First-principles data

C6H18Cl4P2Si in No. 14 by r²SCAN+rVV10 → mean atomic volume 10.8 Å³/atom [expt.: volume 11.17 Å³/atom (120 K, diffraction)]
C15H18N4 in No. 2 by DFT-HSE06 → theoretical energy gap 2.31 eV
RaBeH4 in No. 40 by DFT-r2SCAN → energy separation ΔE to the next valence band 0.01 eV
Sc5PTe4 in No. 166 by DFT-r2SCAN → avg. Bader vol. (Sc) 12.2 Å3, avg. Bader vol. (P) 30.0 Å3, avg. Bader vol. (Te) 37.4 Å3